crystal  symmetry  theory  remark  formation energy [eV/atom]  measured
tetragonal Nb5Ge3  -  PET-OMat (a learned potential that was trained on PBE), at its own relaxed structure and not DFT's  -  -0.48  -
AlB2-type TaB2  -  PBE0  -  -0.72  formation enthalpy = -52 kcal/mol, or -0.752 eV/atom (AlB2 type, 298 K)
Cu1 La1 O1 Te1  P4/nmm  r2SCANh  -  -2.15  -
cubic CoO  Fm-3m  PBE0  -  -1.47  formation enthalpy = -237.9 kJ/mol
magnesium bromide (MgBr2)  P-3m1  MACE-MPA-0 (a learned potential that was trained on PBE), at its own relaxed structure and not DFT's  -  -1.50  formation enthalpy = -524.2 kJ/mol (powder, 298 K, solution calorimetry)
KTP-type TlTiO(PO4)  -  PBE0  -  -2.48  -
manganese oxide (Mn2O3)  Pbca  vdW-DF3-opt2  -  -1.81  formation enthalpy = -958 kJ/mol (orthorhombic)
sellaite (MgF2)  -  HSE06+D3  -  -3.73  formation enthalpy = -1124 kJ/mol (rutile)
yttrium molybdenum oxide (Y2Mo4O15)  P2_1/c  revPBE  -  -2.35  -
L12-ordered Mn3Ir  -  vdW-DF2  -  -0.21  -
europium fluoride (EuF3)  Pnma  HSE06+D3  -  -3.95  formation enthalpy = -1584 kJ/mol
rhodium silicide (Rh2Si)  Pnma  PET-OMATPES (a learned potential that was trained on r2SCAN), at its own relaxed structure and not DFT's  -  -0.74  -
C15 GdPt2  -  AM05  -  -1.09  formation enthalpy = -299.9 kJ/mol, or -1.036 eV/atom (powder, direct synthesis calorimetry)
monoclinic CdSiO3  -  r2SCANh  -  -2.39  formation enthalpy = -1189 kJ/mol (monoclinic, 298 K)
Cd1 Cs2 Ge3 S8  P2_12_12_1  revPBE  it relaxed far from the starting structure  -0.70  -
La2Zr2O7 pyrochlore  -  DFT (r2SCAN)  -  -3.81  formation enthalpy = -4102 kJ/mol (powder, 298 K, high-temperature oxide melt drop solution calorimetry)
LaTe3  Cmcm  HSEsol  -  -1.24  -
intermetallic HoRh  Pm-3m  optB88-vdW  -  -0.97  formation enthalpy = -174 kJ/mol (298 K, high temperature calorimetry)
orthorhombic MoO3  -  DFT (r2SCAN)  -  -2.03  formation enthalpy = -180.3 kcal/mol (orthorhombic MoO3 type, 298 K)
cesium chromium oxide (Cs2CrO4)  Pnma  rVV10  -  -2.23  formation enthalpy = -341.57 kcal/mol (298 K)
Heusler Ni2MnIn  -  RPBE  -  -0.10  formation enthalpy = -97.99 kJ/mol (298 K, direct reaction calorimetry)
zincospiroffite (Zn2Te3O8)  -  HSEsol  -  -1.23  formation enthalpy = -1722 kJ/mol (powder, 298.15 K, acid-solution calorimetry in 5 N HCl)
A15 Nb3Al  Pm-3n  MACE-MPA-0 (a learned potential that was trained on PBE), at its own relaxed structure and not DFT's  -  -0.21  formation enthalpy = -77 kJ/mol (powder, 298 K, Knudsen effusion vapour pressure)
cesium lutetium selenide (CsLu7Se11)  Cmce  SCAN  -  -2.01  -
HgIn2Se4  I-4  r2SCAN, corrected for spin-orbit coupling  -  -0.60  -
intermetallic PrPt  Pnma  MS2  -  -1.04  PrPt (Cmcm): formation enthalpy = -206.9 kJ/mol, or -1.072 eV/atom (298 K, high temperature calorimetry)
CsCl-type RhGa  -  revTPSS  -  -0.77  formation enthalpy = -146.4 kJ/mol (powder, high-temperature direct synthesis calorimetry)
aragonite-type BaCO3  -  rVV10  -  -2.41  formation enthalpy = -1219 kJ/mol (witherite, 298 K)
beryllium aluminum oxide (BeAl2O4)  Pnma  PBE0  -  -3.10  formation enthalpy = -2301 kJ/mol, or -3.407 eV/atom (298 K, Kubaschewski's thermochemical tables)
magnesium nickel carbide (MgNi3C)  Pm-3m  PBE+D3  -  -0.15  -
PtCu3  Pm-3m  rVV10  -  -0.13  formation enthalpy = -43.2 kJ/mol
rock-salt NaF  Fm-3m  PET-MAD (a learned potential that was trained on r2SCAN), at its own relaxed structure and not DFT's  -  -2.96  formation enthalpy = -574 kJ/mol, or -2.97 eV/atom (298 K)